r2SCAN+rVV10 gives rhombohedral Nb₂Ta₂C₃Si (R3m) a theoretical band gap of 0.0 eV.
PBEsol predicts that marcasite-type RuP₂ ((100) plane strained biaxially by +3%, remaining dimensions unchanged) has a lowest optical phonon at the zone centre (negative if imaginary) of 186.1 cm⁻¹.
PET-OMat-S (machine-learned potential) gives monoclinic magnesium zinc oxide Mg₃ZnO₄ (C2/m) ((001) in-plane biaxial strain of +0.5%) a volume of 10 Å³ per atom.
rev-vdW-DF2 predicts that hexagonal RuAsI (P6̄m2) (in the MoAsI lattice) has a density of states within about 0.2 eV of the Fermi level of 0.987 states/eV per atom, a spin polarisation near the Fermi level of -24.02 % and a largest spin moment on one atom of 0.869 μB.
Measurements on MoN (P63mc) find a volume of 10.01 Å³/atom (diffraction). CHGNet 0.3.0 (machine-learned potential) gives NiAs-type MoN a volume of 10 Å³ per atom.
Measurements on V3Ge (phase not stated) find a band gap of 0 eV (a metal, no gap). LDA gives cubic vanadium germanide V₃Ge (Pm3̄m) a theoretical band gap of 0.0 eV.
PBE predicts that cubic Mg-Li-Sn compound MgLi₂Sn (Fm3̄m) has a volume of 19 Å³ per atom.
PBE gives Ni₃Nb₂Si Laves phase a magnetic moment of 0.0 μB per atom.